DFT results

1. NaHgS (space group C2/m), lattice parameters set to NaHgSe values: GGA-PBEsol G_Hill 5.83 GPa, aggregate Young's modulus Y (VRH) 14.85 GPa, Poisson's ratio (Hill) 0.273, longitudinal sound speed in the polycrystalline material 1.903 km/s, transverse wave speed cT in a polycrystalline solid 1.064 km/s
2. Hf₂ZrS₄Te₂ (space group P3m1): HSE06+D3(BJ) electronic density of states near the Fermi level (within about 0.2 eV) 0.124 states/eV per atom
3. 4H-zinc(II) sulfide: PBEsol+D3 mean atomic volume 18.7 Å^3/atom; vs expt.: volume = 19.81 Å³/atom (4-layer polytype, diffraction)
4. Y6Sb5S (space group C2/m): PET-MAD-S 1.6 (machine-learned potential) lowest zone-center optical phonon frequency (negative if imaginary) 57.71 cm⁻¹
5. Nb₃SnO₆ (space group P6₃22): MACE-MPA-0 (machine-learned potential) enthalpy of formation -2.23 eV atom⁻¹
6. Be₂Sn₂P₃Bi (space group C2): GGA-PBEsol (remark: without LO-TO splitting) highest-frequency Γ mode without LO–TO splitting 576 cm⁻¹
7. In₃GaAl₂P₆ (space group C222): GGA-PBEsol hole eff. mass (directional harmonic avg.) 0.223 mₑ
8. TaPd (space group P4/mmm): HSE enthalpy of formation -0.35 eV atom⁻¹